crystal	symmetry	case	functional	remark	result	measured
Ga2Al2S5Se	C2, #5	biaxial ε∥ = -0.75%, (001) plane	r2SCAN meta-GGA	-	directional harmonic mean hole mass ⟨1/mh*⟩⁻¹ 0.641 m₀; elastic strain energy 1.441 meV/atom; half-trace of the in-plane stress tensor (compression negative) -1.635 GPa	-
NbLa2KO6	R3, #146	-	DFT (PBEsol)	-	ΔEf -3.04 eV/atom	-
Hf3Mn2Pd	P4/mmm	-1% biaxial strain in the (110) plane	SCAN+rVV10	-	density of electronic states g(E) within roughly 0.2 eV on either side of the Fermi level 0.272 states/eV per atom	-
Co3Ir3Mo2	Pm, #6	-	PET-OMat-S (machine-learned potential)	-	ΔEf -0.21 eV/atom	-
V2TaC2	Immm, #71	-	DFT (PBEsol)	-	volume 11.2 Å³ per atom	-
CoIr2Ta	Amm2, #38	using the MoIr2Co cell parameters	DFT (PBEsol)	-	density of electronic states g(E) within roughly 0.2 eV on either side of the Fermi level 0.554 states/eV per atom; Hill shear modulus 193.9 GPa; E_Hill 496.7 GPa; Poisson's ratio (Voigt–Reuss–Hill average) 0.281; polycrystalline longitudinal sound velocity 5.723 km s⁻¹; polycrystalline shear wave velocity 3.159 km s⁻¹	-
Rb2KNF6	Fm-3m	-	DFT-LDA	-	C44 13.60 GPa; Poisson's ratio (Voigt–Reuss–Hill average) 0.317; polycrystalline longitudinal sound velocity 4.714 km s⁻¹; polycrystalline shear wave velocity 2.439 km s⁻¹; Debye temperature from elastic constants 332.5 K	-
alpha-Sn	-	-	GFN1-xTB (tight binding)	-	Hill shear modulus 17.07 GPa; E_Hill 46.70 GPa; C11 74.56 GPa; C12 50.91 GPa; C44 21.84 GPa; Poisson's ratio (Voigt–Reuss–Hill average) 0.368	C11 70 GPa (inelastic neutron scattering data), C12 29.3 GPa (gray tin, 300 K), C44 36.2 GPa (gray tin); Sn (I41/amd): shear modulus 20 GPa; Sn (beta (white tin), I41/amd): Poisson's ratio 0.33; Sn (β (tetragonal), I41/amd): Young's modulus 44 GPa
Al4Ag5	P63/mcm, #193	-	PET-MAD-S 1.6 (machine-learned potential)	without LO-TO splitting	highest Γ-point phonon frequency 301 cm-1	-
Sn2CuPd9	P4/mmm, #123	+2% axial strain in the [110] direction	r2SCAN meta-GGA	-	density of electronic states g(E) within roughly 0.4 eV on either side of the Fermi level 0.731 states/eV per atom; elastic strain energy 1.552 meV/atom; tension-positive uniaxial stress 1.753 GPa	-
Ni3Mg2As	R-3m, #166	-	DFT (PBEsol)	-	volume 13.4 Å³ per atom	-
InAuTeSe	P4mm, #99	-	rev-vdW-DF2	-	density of electronic states g(E) within roughly 0.2 eV on either side of the Fermi level 0.415 states/eV per atom	-
Cd4Al2Sr3	C2/m, #12	using the Sr3Al2Sn4 cell parameters	HSE06 hybrid DFT	-	density of electronic states g(E) within roughly 0.2 eV on either side of the Fermi level 0.416 states/eV per atom	-
C10Cl4N4S4	P21/c, #14	-	HSE03	-	calculated band gap 2.23 eV	-
Y3AsS3	Cm, #8	using the In3AsS3 cell parameters	HSE06 hybrid DFT	-	calculated band gap 2.28 eV	-
Al4HgSb4Te	R3m, #160	-	r2SCAN meta-GGA	-	calculated lowest direct band-gap energy E_dir 1.306 eV	-
CdHg5S5Se	P3m1	-	PET-OMAD-S (machine-learned potential)	-	lowest zone-centre optic mode frequency (negative when imaginary) 15.92 cm-1	-
Zn2HgCdS4	I-42m, #121	-2% axial strain in the [001] direction	r2SCAN meta-GGA	-	calculated band gap 1.45 eV	-
Pb4SSe2Te	Imma, #74	Imma atomic arrangement with 62% mixed pairs	HSE06 hybrid DFT	-	ΔEf -0.52 eV/atom	-
Co3Au3Sn2	Pm	+1% uniaxial strain along [010]	DFT (PBEsol)	-	calculated band gap 0.00 eV	-
Cu5Ta	P-62m, #189	-	r2SCAN meta-GGA	-	volume 12.6 Å³ per atom	-
Bi2SnMg	P4/mmm, #123	-	optB88-vdW	-	volume 29.6 Å³ per atom	-
Al4Ga3InN8	P3m1, #156	at 3 GPa	DFT (PBEsol)	-	volume 11.2 Å³ per atom	-
Ni	-	-1.5% axial strain in the [111] direction	r2SCAN meta-GGA	-	density of electronic states g(E) within roughly 0.2 eV on either side of the Fermi level 1.295 states/eV per atom; average electron speed at the Fermi level 3.376 10⁵ m/s; spin polarisation near the Fermi level -78.15 %; maximum site-projected spin moment 0.734 Bohr magnetons; elastic strain energy 2.841 meV/atom; tension-positive uniaxial stress -5.521 GPa	unstrained Ni (Fm-3m): ordered moment 0.62 μB (for Ni, neutron scattering)
AlAuHf2	I4/mmm, #139	-	DFT (PBEsol)	-	density of electronic states g(E) within roughly 0.2 eV on either side of the Fermi level 0.877 states/eV per atom; average electron speed at the Fermi level 4.258 10⁵ m/s	-
CoFe6	R-3m, #166	at 4.5 GPa	HSE06 hybrid DFT	-	density of electronic states g(E) within roughly 0.2 eV on either side of the Fermi level 0.431 states/eV per atom; spin polarisation near the Fermi level -56.90 %; maximum site-projected spin moment 2.988 Bohr magnetons	-
Zn2Mg2CsAs3	Pmmm, #47	-	SevenNet-l3i5 (machine-learned potential)	-	volume 25.9 Å³ per atom	-
InCuSr2O3S	P4/nmm, #129	-	MACE-MPA-0 (machine-learned potential)	-	ΔEf -1.90 eV/atom	-
β-MoMgO4	-	uniaxial [100] strain of +4.5%, laterally clamped	DFT (PBEsol)	-	calculated band gap 3.64 eV	unstrained MoMgO4 (C2/m): band gap 4.97 eV (single crystal, optical absorption edge)
La3MgO	Pmmm, #47	-	SevenNet-0 (machine-learned potential)	-	lowest zone-centre optic mode frequency (negative when imaginary) -139.8 cm-1	-
rorisite (CaFCl)	-	biaxial ε∥ = +2.4%, (001) plane	PET-OMAD-S (machine-learned potential)	-	lowest zone-centre optic mode frequency (negative when imaginary) 120.8 cm-1	-
Cr3PtN	P-4m2	-	HSE06 hybrid DFT	doubtful: it includes the strain energy of another functional's geometry	ΔEf -0.37 eV/atom	-